Calculated properties

| compound | space group | case | theory | result | experiment |
|---|---|---|---|---|---|
| La2O3 | R-3c | - | hybrid DFT (HSE06) | computed min. direct gap 5.519 eV | La2O3 (C-form, Ia-3): optical gap 5.6 eV (film, onset of strong absorption, UV absorption edge) |
| LaAs2 | P21/c | - | hybrid DFT (HSE06) | computed min. direct gap 1.220 eV | - |
| Cd4 Se2 Te3 Zn1(11-20) surface | R3m | 8.8 Å thick film | HSE12 | computed min. direct gap 2.483 eV | - |
| Cd3S2Te | Fdd2 | (010) surface, 12.8 Å film | hybrid DFT (HSE06) | computed min. direct gap 2.159 eV | - |
| silicon monoselenide | Cmc2_1 | two-dimensional structure, 2 ML | HISS | computed min. direct gap 1.448 eV; hole effective mass m_h* harmonically averaged over directions 0.869 m_0 | - |
| Ba1 Cs2 I4(1 0 0) surface | C2/m | 13.4 Å thick film | HSE12 | computed min. direct gap 4.976 eV | - |
| Al1 As3 Ga3 P1(11-20) surface | P3m1 | 7.9 Å thick film | hybrid DFT (HSE06) | computed min. direct gap 2.431 eV | - |
| Bi1 Cu1 Sn1 Te3(1 1 0) surface | P2_1/m | 7.7 Å thick film | vdW-DF2 | computed min. direct gap 0.698 eV | - |
| As1 Hg1 Sb1(11-20) surface | R3m | 9.7 Å thick film | hybrid DFT (HSE06) | computed min. direct gap 0.601 eV | - |
| Pb2O3 | - | (001) film, about 9 Å thick | hybrid DFT (HSE06) | computed min. direct gap 1.603 eV | - |
| BaPdO3 | P63mc | - | hybrid DFT (HSE06) | computed min. direct gap 3.660 eV | - |
| SnHgS2 | R-3m | - | hybrid DFT (HSE06) | computed min. direct gap 1.118 eV | - |
| Ca2 O3 Zn1(1 0 0) surface | Immm | 9.7 Å thick film | hybrid DFT (HSE06) | computed min. direct gap 2.996 eV | - |
| Cl2 Rb1 | I4/mmm | - | hybrid DFT (HSE06) | computed min. direct gap 4.250 eV | - |
| La1 P1 S1 Zn1(11-20) surface | R-3m | 10.8 Å thick film | HISS | computed min. direct gap 2.219 eV | - |
| Pd3 S8 V2 | P-3m1 | - | HSE06+D3 | computed min. direct gap 2.565 eV | - |
| Cd4Se3Te | R3m | (11-20) surface, 8.7 Å film | DFT (r2SCAN) | computed min. direct gap 1.737 eV | - |
| YbZn2As2 | P-3m1 | (11-20) surface, 6.2 Å film | HISS | computed min. direct gap 1.121 eV | - |
| Po3 Ra1(1 0 0) surface | P4/mbm | 16.5 Å thick film | hybrid DFT (HSE06) | computed min. direct gap 1.295 eV | - |
| In1 N1 O1 Zn1(1 0 0) surface | Pca2_1 | 14.7 Å thick film | SOGGA | computed min. direct gap 0.408 eV | - |
| As1 Fr1 K2 | Fm-3m | - | hybrid DFT (HSE06) | computed min. direct gap 1.152 eV | - |
| Mo2 S3 Te3 W1 | Cm | - | DFT (LDA) | computed min. direct gap 0.812 eV | - |
| Al1 Ba1 Ga1 Te4 | - | (100) surface slab, slab thickness of about 8 Å, indexed in the ordered cell, Te atoms nearest the surface replaced with S | HSEsol | computed min. direct gap 2.976 eV | - |
| Mo1 S4 W1 | Cm | - | GW (G0W0@r2SCAN) | computed min. direct gap 2.156 eV | Mo0.5W0.5S2 (alloy, 2H, P63/mmc): smallest direct gap 1.94 eV (80 K, reflectance spectroscopy) |